{"formula": "CaHg₂Cd₂O₄(OH)F", "sg": "C2/m, no. 12", "xc": "HSE06", "computed smallest direct gap [eV]": 2.48}
{"formula": "bixbyite In₂O₃", "sg": "Ia-3, no. 206", "xc": "r²SCAN", "atomic volume [Å3/atom]": 13.1, "measured": "volume = 12.94 Å³/atom (diffraction)"}
{"formula": "HfHg", "sg": "P-3m1, no. 164", "xc": "r²SCAN", "density ρ [g/cm^3]": 14.22, "atomization energy per atom [eV/atom]": 3.46, "N(E_F) [per eV per atom]": 0.554}
{"formula": "K₄Hg₂PoSe", "sg": "R-3m, no. 166", "case": "neutral Se vacancy, Se-rich", "xc": "r2SCAN+rVV10", "E_f [eV]": 3.79}
{"formula": "Mg₃CdBeTe₅", "sg": "P2₁, no. 4", "xc": "HSE06", "computed smallest direct gap [eV]": 3.06, "computed electronic band gap E_g with SOC included [eV]": 2.77}
{"formula": "Mg₂Ga₄O₂S₅Cl₂", "sg": "P-3m1, no. 164", "xc": "r2SCAN+rVV10", "density ρ [g/cm^3]": 3.51, "signed distance to the hull of all other phases (positive above) [meV/atom]": 79, "atomization energy per atom [eV/atom]": 4.09}
{"formula": "B82-Zr₂Al(10-12)", "xc": "r²SCAN", "surface energy σ [J/m^2]": 1.85}
{"formula": "RhGeP(110)", "sg": "Pmn2₁, no. 31", "xc": "r²SCAN", "electron work function [eV]": 4.82}
{"formula": "WBS₃", "sg": "R3m, no. 160", "case": "H interstitial defect", "xc": "r2SCAN+rVV10, against HSE06's band edges", "donor ionization energy [eV]": 0.72, "acceptor level position above E_v [eV]": 1.30, "min(E_T − E_V, E_C − E_T) for the deepest defect level [eV]": 0.72, "E_f(H_i⁺, E_F = E_VBM) [eV]": 1.42}
{"formula": "Bi₂O₃", "sg": "P-42₁c, no. 114", "xc": "HSE06", "computed VBM–CBM gap [eV]": 2.54, "measured": "band gap = 2.58 eV (β, indirect)"}
{"formula": "GaNb4Se8", "sg": "F-43m", "xc": "HSE06", "computed smallest direct gap [eV]": 1.21}
{"formula": "Ba₂Si₂Se", "sg": "C2/c, no. 15", "case": "neutral Se vacancy", "xc": "r²SCAN", "change in total cell magnetization due to one vacancy [Bohr magnetons]": 0.00}
{"formula": "Y₅Ni₆", "sg": "Cmmm, no. 65", "xc": "r²SCAN", "density ρ [g/cm^3]": 6.23, "signed distance to the hull of all other phases (positive above) [meV/atom]": 3, "atomization energy per atom [eV/atom]": 4.77, "N(E_F) [per eV per atom]": 0.70}
{"formula": "GaAlTe₂", "sg": "Cmc2₁, no. 36", "xc": "r2SCAN+rVV10", "computed smallest direct gap [eV]": 1.91}
{"formula": "Pt₂Ti₄N₃", "sg": "P-3m1, no. 164", "xc": "r²SCAN", "computed VBM–CBM gap [eV]": 0.00}
{"formula": "SiTe", "sg": "P2₁/c, no. 14", "xc": "r2SCAN+rVV10", "shear elastic modulus [GPa]": 16, "Young modulus [GPa]": 40}
{"formula": "IrPd4Sb5", "sg": "C2/c", "case": "(112) surface", "xc": "r²SCAN", "electron work function [eV]": 4.63}
{"formula": "Cs₂GeSb₂", "sg": "C2/c, no. 15", "xc": "r2SCAN+rVV10", "formation energy [eV/atom]": -0.46}
{"formula": "PtW₈O₂₃", "sg": "P1, no. 1", "xc": "HSE06", "computed VBM–CBM gap [eV]": 1.13}
{"formula": "GeSi₆C₇", "sg": "P6₃, no. 173", "xc": "r²SCAN", "compression modulus [GPa]": 223}
{"formula": "Cu2Al2TeSe3", "sg": "C2", "xc": "HSE06", "formation energy [eV/atom]": -0.72}
{"formula": "Ca₃GeSe₃S", "sg": "P2₁, no. 4", "xc": "r2SCAN+rVV10", "E_b (hydrogenic donor) [meV]": 23.5, "a_B* of a hydrogen-like donor [angstrom]": 21.5, "static dielectric constant for point-charge screening": 13.9}
{"formula": "BeAl2SiN4", "sg": "I-42m", "xc": "HSE06", "computed smallest direct gap [eV]": 4.69}
{"formula": "Zn₄Te₃Se", "sg": "P-43m, no. 215", "xc": "DD-r2SCANH with spin-orbit coupling", "energy by which the lowest direct gap exceeds the band gap with the DD-r2SCANH functional [eV]": 0.00}
{"formula": "Mg₂Ti₃Se₈", "sg": "P2₁3, no. 198", "xc": "r2SCAN+rVV10", "shear elastic modulus [GPa]": 21, "Young modulus [GPa]": 56}
{"formula": "AgCd₂₆Se₂₆At", "sg": "F-43m, no. 216", "xc": "HSEsol", "density ρ [g/cm^3]": 5.76, "signed distance to the hull of all other phases (positive above) [meV/atom]": 17}
{"formula": "TaNi₁₂CuZn₂", "sg": "I4/mmm, no. 139", "xc": "r²SCAN", "atomic volume [Å3/atom]": 11.2}
{"formula": "FeBi2", "sg": "I4/mcm", "xc": "r²SCAN", "shear elastic modulus [GPa]": 19, "Young modulus [GPa]": 52}
{"formula": "Mo₃OTe₃", "sg": "R-3, no. 148", "xc": "r²SCAN", "net magnetization [μB per atom]": 0.14}
{"formula": "Ba10Tb20O39(O2)", "sg": "Pm", "xc": "r²SCAN", "atomic volume [Å3/atom]": 15.9}
{"formula": "Hf₂Zr₃TaC₃N₃", "sg": "P2/m, no. 10", "case": "H interstitial defect", "xc": "r²SCAN", "total magnetic moment of the cell with one extra H atom relative to the pristine cell [Bohr magnetons]": 0.00}
{"formula": "Fe5Sb2Te2", "sg": "P42/m", "xc": "r²SCAN", "Wulff-shape surface energy Σγ_hkl A_hkl/ΣA_hkl [J/m^2]": 0.38, "percentage area of the main crystallographic form in the equilibrium habit [%]": 79, "flatness of the minimum-surface-energy crystal shape": 1, "equilibrium crystal shape (ECS) elongation": 2.46, "ECS sphericity": 0.78, "energy of formation of a 5 nm nanocrystal [eV/atom]": 0.086}